Formula & Space group & System & Functional & Remark & Result & measured \\
\hline
trigonal Ge2 Te3 & #162 & - & r2SCAN & - & magnetic moment 0.00 Bohr magnetons per atom & - \\
zircon-type BiVO$_{4}$ & - & - & Boltzmann equation in r²SCAN & - & relative coherence contribution to the lattice thermal conductivity at room temperature (r2SCAN) 23.45 %; anisotropy factor κ$_{lat}$(max)/κ$_{lat}$(min) at room temperature from the BTE with the r2SCAN meta-GGA 1.58; minimum over directions of the lattice thermal conductivity κ$_{l}$ at room temperature from r2SCAN Boltzmann transport 1.57 W/m·K; r2SCAN average phonon linewidth-to-frequency ratio at room temperature 6.4 %; Tr(κ$_{L}$)/3 at room temperature from DFT (r2SCAN) and the Boltzmann transport equation 1.88 W/m·K & BiVO4 (C2/c): thermal conductivity = 1.74 W/(m K) (polycrystal, 96% dense, 295 K, laser flash diffusivity with DSC heat capacity) \\
triclinic cesium iron oxide (Cs$_{4}$FeO$_{3}$) & #2 & - & Boltzmann equation in r²SCAN+U & - & mean fractional linewidth ⟨Γ/ω⟩ at room temperature from the r2SCAN+U phonon Boltzmann equation 8.69 % & - \\
Mg2Ge3O8 & P63mc & - & HSE06 & - & calculated minimum direct band gap 4.83 eV & - \\
tetragonal Zr-Be-In compound Zr$_{2}$Be$_{2}$In & #127 & - & r²SCAN, from the Fermi surface & - & mean free-carrier plasma frequency ω$_{pl}$ 3.17 eV & - \\
monoclinic thallium gallium selenide (TlGaSe$_{3}$) & #14 & - & r²SCAN+rVV10 & - & cell volume per atom 28.4 Å³ per atom & - \\
cubic Sb1 Sc3 Te3 & #214 & - & r2SCAN & - & cell volume per atom 29.0 Å³ per atom & - \\
trigonal Ba2 Cl2 Te1 & #164 & - & r²SCAN+rVV10 & - & B$_{0}$ 33 GPa & - \\
monoclinic titanium vanadium oxide (Ti$_{3}$V$_{2}$O$_{9}$) & #15 & - & Meep, on r²SCAN+U with the gap of HSE06 & - & polarization extinction ratio (PER) of the wire grid at 248 nm 18.4 dB; WGP transmission T (λ = 248 nm) 47 % & - \\
tetragonal hafnium niobium telluride (Hf$_{2}$NbTe$_{2}$) & #139 & (001)-oriented surface & r²SCAN+D4 & - & γ$_{surf}$ 0.17 J/m^2 & - \\
Ca3Au2Bi2 & Immm & - & r²SCAN+rVV10 & - & elastic shear modulus 12 GPa; elastic modulus 33 GPa & - \\
tetragonal calcium nickel ruthenium boride (CaNiRuB$_{2}$) & #119 & - & r2SCAN & - & ΔH$_{f}$ -0.46 eV/atom & - \\
alumotantite (AlTaO$_{4}$) & - & - & HSE06 & - & calculated E$_{gap}$ 5.02 eV & - \\
tetragonal lanthanum zinc titanium oxide (La$_{2}$ZnTi$_{3}$O$_{10}$) & #119 & - & G0W0 from r²SCAN & - & electron Fermi-surface complexity factor from one-shot GW 2; m$_{e}$* (G0W0, lightest direction) 0.48 m_e; assured G₀W₀ conduction-band complexity factor 2; assured conduction-band density of states effective mass in the G0W0 approximation 1.12 m_e & - \\
hexagonal As2 Ni7 Sb1 & #185 & - & r²SCAN+rVV10 & - & elastic shear modulus 29 GPa; elastic modulus 82 GPa & - \\
tetragonal ordered Mg$_{0.5}$Hg$_{0.5}$Te & #115 & - & HSE06 & - & calculated minimum direct band gap 1.36 eV; crystal density 5.77 g/cm^3; E$_{compound}$ − E$_{competing}$ phases 11 meV/atom & - \\
hexagonal Sb1 Sc2 Te1 & #194 & - & r2SCAN & - & ΔH$_{f}$ -1.27 eV/atom & - \\
Li2ZrCl6 & P-31m & - & HSE06 & - & maximum phonon frequency ω$_{max}$ at Γ (HSE06, no NAC) 323 1/cm; band strength A of the most intense infrared absorption with the HSE06 hybrid functional 1482 km/mol per formula unit; summed intensity of all IR-active modes per unit volume with the HSE06 hybrid functional 18.21 km/mol per Å³; HSE06 intensity of the strongest IR band as a share of the total IR intensity 41 %; position of the strongest IR peak (HSE06) 164 1/cm & - \\
GdSbTe3 & R3m & (11-20) surface & r2SCAN & - & γ$_{surf}$ 0.51 J/m^2 & - \\
tetragonal F1 Ga1 O1 & #92 & - & HSE06 with spin-orbit coupling where it matters, averaged at 300 K, over all directions & - & average hole effective mass (HSE06) 3.50 m_e & - \\
CdGeN2 & Pna21 & - & r2SCAN & without LO-TO splitting & top zone-centre optical mode 806 1/cm & - \\
tetragonal Ge1 O4 Zr1 & #88 & - & r²SCAN+rVV10 & - & ΔH$_{f}$ -2.88 eV/atom & - \\
SnGeO3 & R-3 & - & G0W0 with the Bethe-Salpeter equation (from r²SCAN) & estimated for the indirect exciton, with the direct one at 4.17 eV & calculated G0W0+BSE optical gap 3.12 eV & - \\
orthorhombic barium copper scandium sulfide (BaCuScS$_{3}$) & #63 & - & HSE06 & - & cell volume per atom 21.4 Å³ per atom & - \\